Simulation summary

HSE06 run on TiSiSb (1 0 0) surface [P4/nmm], film thickness 7.2 Å finished: DOS within ~0.2 eV of E_F = 0.493 states/eV per atom
HSE06 run on ordered Mg₀.₄Cd₀.₆S₀.₄Se₀.₆ (0 1 0) surface [Cm], film thickness 8.4 Å finished: valence band maximum below the vacuum level = 6.6 eV
WC run on ordered In₀.₈Ga₀.₂As (1 0 0) surface [I4̄], film thickness 9.5 Å (remark: doubtful: it includes the strain energy of another functional's geometry) finished: specific surface energy = 0.8 J/m²
r²SCAN run on CaLaRh4In2 [P-6m2], (11-20) surface, 11.3 Å film finished: work function Φ = 3.6 eV
HSE06 run on InAu (0 0 1) surface [Cmcm], film thickness 12.8 Å finished: calculated band gap = 0.0 eV; vs measured: bulk InAu (phase not stated): band gap = 0 eV (a metal, no gap)
MS-PBEl run on Al₅CoRh₄ (1 0 1) surface [P4/mmm], film thickness 11.6 Å finished: magnetization M = 0.1 μ_B/atom
HSE06 run on Ag₃LiCl₄ (1 0 0) surface [I4̄2m], film thickness 5.8 Å finished: calculated smallest direct gap = 3.999 eV
HSE12s run on ZnCaBa (1 1 0) surface [P4/nmm], film thickness 5.4 Å finished: DOS within ~0.2 eV of E_F = 0.986 states/eV per atom
HSE06 run on tetragonal HfSrO₃ [I4/mcm], Mg_Sr, 1 of 6 replaced finished: calculated max. energy gap near E_F = 5.700 eV, calculated gap between the highest occupied and lowest unoccupied levels = 5.700 eV; vs measured: undoped HfSrO3 (cubic perovskite, Pm-3m): band gap = 6.1 eV
r²SCAN run on Ca2Cu2Ga [C2/c], (010) surface, 11.1 Å film finished: DOS within ~0.2 eV of E_F = 0.586 states/eV per atom
r2SCAN+D3(BJ) run on KAlSeTe [I212121] finished: calculated band gap = 3.1 eV
r²SCAN run on GaInYLa [P4mm] finished: DOS within ~0.2 eV of E_F = 0.562 states/eV per atom, ⟨v_F⟩ = 4.099 10⁵ m/s
DD-r2SCANH run on GaCrInF₆ [C2] finished: calculated max. energy gap near E_F = 5.843 eV, calculated gap between the highest occupied and lowest unoccupied levels = 5.843 eV, maximum local spin moment = 3.401 Bohr magnetons
v2-sregTM run on Zn₂IrGe (0001) surface [P6₃/mmc], film thickness 8.2 Å finished: DOS within ~0.2 eV of E_F = 0.233 states/eV per atom
PBEsol run on OsRb₂F₆ [Fm3̄m], V_Os⁰, 36 atoms/cell finished: DOS within ~0.4 eV of E_F = 0.664 states/eV per atom, spin polarization around the Fermi energy = 64.92 %, total spin magnetic moment of the cell = 8 Bohr magnetons, maximum local spin moment = 1.565 Bohr magnetons
mBEEF run on NiPd₃Se₆ [R3] (remark: doubtful) finished: DOS within ~0.4 eV of E_F = 0.472 states/eV per atom
r²SCAN run on AuHfN [R3̄m] finished: formation energy = -1.2 eV/atom
LDA run on ZrBa₆O₈ [I4/mmm], K_Ba, 1 of 12 replaced (remark: doubtful) finished: total spin magnetic moment of the cell = 0.456 Bohr magnetons, maximum local spin moment = 0.037 Bohr magnetons
PBEsol run on InPd₂Zr, slab cut parallel to the (110) plane, thickness ≈ 7 Å, Pb substituted for the outermost In (remark: doubtful) finished: DOS within ~0.2 eV of E_F = 0.602 states/eV per atom
HSE06 run on ordered In₀.₈Al₀.₂P₀.₂Sb₀.₈ [Imm2] finished: formation energy = -0.2 eV/atom
HSE06 run on CoNiInSb [Pmma] finished: calculated band gap = 0.0 eV
r²SCAN run on MnTeMoO₆ [P2₁2₁2], ultrathin sheet, 2-layer (remark: not the ground state) finished: calculated band gap = 1.5 eV
PBEsol+D3 run on ordered Cs₁.₅Rb₀.₅AgP [Pm], Rb_Ag⁰, 32 atoms/cell finished: calculated max. energy gap near E_F = 0.735 eV, calculated gap between the highest occupied and lowest unoccupied levels = 0.735 eV
LDA run on GeBi2Te4 [R-3m], Ca substituting for Bi, 25% Ca finished: calculated max. energy gap near E_F = 0.427 eV, calculated gap between the highest occupied and lowest unoccupied levels = 0.000 eV; vs measured: undoped GeBi2Te4 (R-3m): band gap = 0.2 eV